DFT results

With r2SCAN, we obtain for hexagonal CrSi₂ (pressure: 10 GPa) a cell length a of 4.304 angstrom, a unit-cell parameter c of 6.236 angstrom, a D_calc of 5.386 g/cm^3, an average distance from each atom to its closest neighbor of 2.421 angstrom, a shortest Si–neighbor distance in the first coordination shell of 2.420 angstrom and a maximum first-shell bond length around silicon of 2.488 angstrom. Experiment gives CrSi2 (P6422) at ambient pressure a = 4.432, c = 6.365 Å (polycrystal, X-ray diffraction). Experiment gives CrSi2 (hexagonal, P6222) at ambient pressure a density of 4980 kg/m³.
Calculations on ordered Ga₀.₅Al₀.₅As₀.₇₅Sb₀.₂₅ (#5) (-2% isotropic strain within the (001) plane) with HSE06 yield a cell length a of 12.70 angstrom, a cell parameter along the b axis of 5.686 angstrom, a unit-cell parameter c of 5.870 angstrom, a D_calc of 4.715 g/cm^3, an average distance from each atom to its closest neighbor of 2.461 angstrom and a shortest Sb–neighbor distance in the first coordination shell of 2.588 angstrom.
With HSE06, we obtain for ordered Rb₀.₅Na₀.₅MgAs (#99) a cell length a of 4.472 angstrom, a unit-cell parameter c of 8.152 angstrom, a D_calc of 3.126 g/cm^3, an average distance from each atom to its closest neighbor of 2.925 angstrom and an average distance d_avg from Mg to the 4 nearest atoms of 2.705 angstrom.
Calculations on TlCsO₂ (#166) with r2SCAN yield a cell length a of 3.551 angstrom, a unit-cell parameter c of 20.12 angstrom, a D_calc of 8.373 g/cm^3, an average distance from each atom to its closest neighbor of 2.515 angstrom and an average distance d_avg from Tl to the 6 nearest atoms of 2.350 angstrom. In the lab, TlCsO2 (R-3m) shows a = 3.39, c = 20.8 Å (α-NaFeO2 type).
Calculations on SrBe2P2 (P-3m1) with r2SCAN yield a cell length a of 3.816 angstrom, a unit-cell parameter c of 6.921 angstrom, a D_calc of 3.188 g/cm^3 and an average distance from each atom to its closest neighbor of 2.386 angstrom.
With r2SCAN, we obtain for Ir₃Nb (#194) a cell length a of 5.544 angstrom, a unit-cell parameter c of 4.455 angstrom, a D_calc of 18.75 g/cm^3 and an average distance from each atom to its closest neighbor of 2.735 angstrom. As measured, Ir3Nb (L12, Pm-3m) has a density of 18.8 g/cm³.
With r2SCAN, we obtain for ordered Mg₀.₂₅Zn₀.₇₅S₀.₅Te₀.₅ (#6) a cell length a of 6.676 angstrom, a cell parameter along the b axis of 4.088 angstrom, a unit-cell parameter c of 7.249 angstrom, a D_calc of 4.530 g/cm^3, an average distance from each atom to its closest neighbor of 2.442 angstrom and a β (conventional cell) of 90.43 degrees.
With r2SCAN, we obtain for ScNi (#221) a cell length a of 3.149 angstrom, a D_calc of 5.510 g/cm^3, an average distance from each atom to its closest neighbor of 2.727 angstrom and an average distance d_avg from Ni to the 8 nearest atoms of 2.727 angstrom. Experimentally, it has a = 3.171 Å (CsCl type).
With r2SCAN, we obtain for AgScSSe (#8) (-3% isotropic strain within the (010) plane) a cell length a of 6.484 angstrom, a cell parameter along the b axis of 3.890 angstrom, a unit-cell parameter c of 6.397 angstrom, a D_calc of 5.457 g/cm^3, an average distance from each atom to its closest neighbor of 2.601 angstrom and a shortest Ag–neighbor distance in the first coordination shell of 2.628 angstrom.
Calculations on V₃P (#223) with r2SCAN yield a cell length a of 4.600 angstrom, a D_calc of 6.273 g/cm^3 and an average distance from each atom to its closest neighbor of 2.368 angstrom.
Calculations on AlY₃O (#221) with r2SCAN yield a cell length a of 4.719 angstrom, a D_calc of 4.892 g/cm^3, an average distance from each atom to its closest neighbor of 2.555 angstrom and an average distance d_avg from Y to the 2 nearest atoms of 2.360 angstrom.
Calculations on TiO₂(B) (#12) (ε_[001] = +0.5%, uniaxial) with r2SCAN yield a cell length a of 12.18 angstrom, a cell parameter along the b axis of 3.729 angstrom, a unit-cell parameter c of 6.593 angstrom, a D_calc of 3.710 g/cm^3, an average distance from each atom to its closest neighbor of 1.851 angstrom and a shortest O–neighbor distance in the first coordination shell of 1.765 angstrom. In the lab, TiO2 (C2/m) shows a = 12.179, b = 3.741, c = 6.525 Å (powder, diffraction, on the paper's own axes). In the lab, unstrained TiO2 (TiO2(B), monoclinic, C2/m) shows a density of 3.73 g/cm³.
With r2SCAN, we obtain for Rb₂TeO₂F₄ (#87) a cell length a of 5.925 angstrom, a unit-cell parameter c of 9.803 angstrom, a D_calc of 3.924 g/cm^3 and an average distance from each atom to its closest neighbor of 2.129 angstrom.
With PBEsol, we obtain for V₂CuO₆ (#2) a cell length a of 3.587 angstrom, a cell parameter along the b axis of 4.967 angstrom, a unit-cell parameter c of 6.729 angstrom, a D_calc of 3.811 g/cm^3 and an average distance from each atom to its closest neighbor of 1.731 angstrom. Experimentally, it has a = 9.168, b = 3.543, c = 6.478 Å (triclinic, crystal structure determination, on the paper's own axes).
Calculations on HfZrVNi (P4mm) with r2SCAN yield a cell length a of 3.294 angstrom, a unit-cell parameter c of 6.366 angstrom, a D_calc of 9.121 g/cm^3, an average distance from each atom to its closest neighbor of 2.802 angstrom and an average distance d_avg from V to the 14 nearest atoms of 3.022 angstrom.
With r2SCAN, we obtain for IrRbCs₂H₆ (#225) a cell length a of 8.945 angstrom, a D_calc of 5.100 g/cm^3, an average distance from each atom to its closest neighbor of 2.099 angstrom and an average distance d_avg from Cs to the 12 nearest atoms of 3.211 angstrom.